We ran GGA-PBEsol on tetragonal ordered CdS0.5Se0.5 (No. 123) (remark: doubtful) and found that its density of states within about 0.2 eV of the Fermi energy is 0.127 states/eV per atom.
We ran HSEsol on the (11-20) rhombohedral ordered AlP0.5As0.5 surface (No. 160) (9.9 Å film) and found that its calculated energy band gap is 1.50 eV.
In the lab, Sc2O3 (Ia-3) shows a formation enthalpy of -1870 kJ/mol. When rhombohedral scandium oxide (No. 167) is calculated with GGA-PBE, the heat of formation is -3.52 eV/atom.
When Zr5CN4 (R-3m) is calculated with MACE-MPA-0 (machine-learned potential), the bulk modulus is 256 GPa.
When cubic ordered Sc0.25In0.75N (No. 221) is calculated with PET-MAD-S 1.6 (machine-learned potential), the elastic Debye temperature θD is 553.9 K.
Experiment gives bulk Ag3Sn (Pmmn) a band gap of 0 eV (a metal, no gap). We ran revPBE on the (100) orthorhombic Ag3Sn surface (No. 59) (7.2 Å film) and found that its calculated energy band gap is 0.00 eV.
When the (100) tetragonal ordered NaCl0.2Br0.8 surface (No. 139) (8.4 Å film) is calculated with SevenNet-0 (machine-learned potential), the surface formation energy is 0.27 J/m^2.
When the (0001) surface plane of heazlewoodite (nickel subsulfide) (9.3 Å film) is calculated with PET-OMat-S (machine-learned potential), the surface formation energy is 1.13 J/m^2.
We ran GGA-PBEsol on Hf4Sn2SiGeO16 (P-4m2) and found that its calculated energy band gap is 3.03 eV.
When an atomically thin sheet of Hf2ZrSeS5 is calculated with GGA-PBE, the VBM depth below vacuum is 6.15 eV.
As measured, MoN (phase not stated) has a work function of 5.33 eV (capacitor top electrode material). We ran r2SCAN meta-GGA on the (11-20) WC-type molybdenum mononitride surface (7.1 Å film) and found that its workfunction is 4.37 eV.
When the (010) surface of InAl2GaAs3Sb (Cm) (6.2 Å film) is calculated with GGA-PBEsol, the surface formation energy is 0.68 J/m^2.
Experiment gives undoped YNbO4 (monoclinic fergusonite, C2/c) a band gap of 4.55 eV (powder, UV-vis diffuse reflectance). We ran HSE06@PBE on a neutral O monovacancy (4-fold site) in monoclinic yttrium niobate (No. 13) (24-atom cell) and found that its calculated maximum gap around the Fermi energy is 3.119 eV and its calculated gap between the highest occupied and lowest unoccupied levels is 1.878 eV.
When the (11-20) trigonal PdInSn surface (No. 156) (3.4 Å film) is calculated with revPBE (remark: doubtful), the density of states within about 0.2 eV of the Fermi energy is 0.631 states/eV per atom.
When orthorhombic ordered Zn0.75Cd0.25Se0.5S0.25Te0.25 (No. 25) is calculated with r2SCAN meta-GGA, the atomic volume is 24.7 Å^3/atom.
When the (100) tetragonal BaCdSbF surface (No. 129) (4.6 Å film) is calculated with GGA-PBE, the mean NN distance is 2.695 angstrom and the slab thickness between the outermost nuclei is 3.389 angstrom.
When the (11-20) hexagonal Mg2PCl surface (No. 187) (4.5 Å film) is calculated with GGA-PBEsol, the surface formation energy is 0.32 J/m^2.
When a sheet of ScBiSb2Se6 is calculated with GGA-PBEsol (remark: doubtful), the EA is 5.03 eV.
When alpha-scandium is calculated with r2SCAN meta-GGA, the density of states within about 0.2 eV of the Fermi energy is 1.900 states/eV per atom.
When cubic Sb2Sn2O7 (No. 227) is calculated with GGA-PBE, the atomic volume is 13.7 Å^3/atom.
We ran GGA-PBE on As on the Te site (next to 3 Bi and 3 Sb) in a sheet of GeBiSbTe4 (25% As) (remark: doubtful) and found that its workfunction is 5.13 eV.
We ran GGA-PBE on the (11-20) rhombohedral NaCu4Sb2 surface (No. 166) (10.7 Å film) and found that its density of states within about 0.2 eV of the Fermi energy is 0.396 states/eV per atom.
We ran GGA-PBEsol on the (11-20) rhombohedral PbCdSe2 surface (No. 166) (8.3 Å film) and found that its VBM depth below vacuum is 4.85 eV.
When tetragonal TaPO5 (No. 129) is calculated with PW91, the heat of formation is -2.61 eV/atom.
We ran r2SCAN meta-GGA on a neutral Mo vacancy in TaMoN2 (P-3m1) (36-atom cell) and found that its density of states within about 0.4 eV of the Fermi energy is 0.317 states/eV per atom.
We ran GGA-PBEsol on neutral N in an interstitial position in hexagonal LaAuGe (No. 186) (24-atom cell, from the pure elements) (remark: doubtful: it includes the strain energy of another functional's geometry) and found that its formation enthalpy is -1.16 eV.
We ran GGA-PBE on a neutral Mg monovacancy (site 1 of 2) in tetragonal ordered MgSn0.5Si0.5N2 (No. 82) (32-atom cell) and found that its total magnetization of the cell is 2 Bohr magnetons and its largest local magnetic moment (spin contribution) is 0.330 Bohr magnetons.
We ran GGA-PBEsol on the (110) B2 ScRu surface (6.7 Å film) and found that its surface formation energy is 2.13 J/m^2.
When the (001) orthorhombic nickel germanide surface (11.5 Å film) is calculated with DFT-LDA, the workfunction is 4.65 eV.
We ran revPBE on the (100) orthorhombic PtPdSi2 surface (No. 31) (7.1 Å film) and found that its density of states within about 0.2 eV of the Fermi energy is 0.384 states/eV per atom.
When a neutral Ga monovacancy (site 4 of 4) in monoclinic ordered In0.2Ga0.8Sb (No. 8) (30-atom cell, from the pure elements) is calculated with MACE-MPA-0+D3(BJ) (machine-learned potential), the formation enthalpy is 1.14 eV.
When Na2Sr2CS (P-6) is calculated with GGA-PBEsol, the lattice parameter along the a axis is 7.206 angstrom and the cell parameter along the c axis is 8.608 angstrom.